| crystal | symmetry | system | functional | remark | theoretical bandgap [eV] | measured |
|---|---|---|---|---|---|---|
| YbMn₂Sb₂ | P-3m1, no. 164 | - | r2SCAN | not the ground state | 0.00 | band gap 0.4 eV (single crystal, thermal activation of resistance) |
| Y₂BiSbSe₆ | Pm, no. 6 | - | HSE06 | - | 1.19 | - |
| BaMg2Zn2 | I4/mmm | - | HISS | - | 0.00 | - |
| CsAlF₄ | P4/mmm, no. 123 | - | HSE06 | - | 9.47 | - |
| In4GaAs2P3 | R3m | - | PBEsol | - | 0.00 | - |
| Ca2Mg2Au4AlGa | C222 | -3% biaxial strain in the (010) plane | LDA | - | 0.00 | - |
| Sc2GaAlN4 | P4/mmm | - | PBEsol | - | 0.37 | - |
| BiAsO₄ | I4₁/a, no. 88 | - | r²SCAN0 | - | 5.45 | - |
| ordered In₀.₄Al₀.₆P | I-4m2, no. 119 | - | PBE0 | - | 2.75 | - |
| Hf2ZrSeTe5 | P3m1 | at 2 GPa | HSE06+D3(BJ) | - | 0.00 | - |
| Lu₃Sb₂S | P-3m1, no. 164 | - | OFR2 | - | 0.00 | - |
| BaSrZnTeO₆ | F-43m, no. 216 | - | r²SCAN0+SOC | - | 4.47 | - |
| Cu4ZrS4 | I-42m | -1.6% biaxial strain in the (110) plane | HISS | - | 3.07 | - |
| TiCo2Sn | Fm-3m | on the lattice of HfCo2Sn | r2SCAN | - | 0.00 | - |
| ScBi₃Se₆ | R3m, no. 160 | - | HSE06+D3(BJ) | - | 1.19 | - |
| TiCrN | P4/nmm | - | HSE06 | - | 0.00 | - |
| Zn₇Se₆Te | Imm2, no. 44 | - | r²SCAN+D3(BJ)-ATM | - | 1.46 | - |
| InPO₄ | Cmcm, no. 63 | at the lattice parameters of BiPO₄ | optB86b-vdW | - | 0.68 | unstrained InPO4 (Cmcm): band gap 3.8 eV |
| ThOsH₆ | R-3m, no. 166 | - | PBEsol0 | - | 3.91 | - |
| ordered Sc₀.₅Al₀.₅N | P-3m1, no. 164 | - | PBEsol0 | - | 1.91 | - |
| HgCd₃S₂Se₂ | R3m, no. 160 | - | HISS | doubtful | 0.24 | - |
| TaNbW6 | Cmmm | - | HSE12s | - | 0.00 | - |
| akimotoite (MgSiO₃) | - | - | r2SCAN | - | 7.11 | MgSiO3 (enstatite, Pbca): band gap 8.8 eV (300 K, normal-incidence specular reflectance) |
| SnPb₃Se₃Te | R3m, no. 160 | - | r²SCAN+SOC | - | 0.85 | - |
| CsKZn₂P₂ | P-3m1, no. 164 | - | TASK | - | 1.68 | - |
| NaLiCd₃O₄ | Cm, no. 8 | - | TASK | - | 1.78 | - |
| MgLaAgP₂ | P3m1, no. 156 | - | PBEsol+D3 | - | 0.62 | - |
| Cd₃Hg₃S₂Se₄ | P-3m1, no. 164 | - | LDA | - | 0.00 | - |
| As2O2Te | I4/mmm | - | rMS-RPBEl | - | 0.00 | - |
| KNa₂Cu₃P₂ | R-3m, no. 166 | - | WC | - | 0.61 | - |
| FePtF₆ | R-3, no. 148 | - | vdW-DF-cx | - | 0.00 | - |
| V₄Rh | I4/m, no. 87 | - | HSE06 | - | 0.00 | - |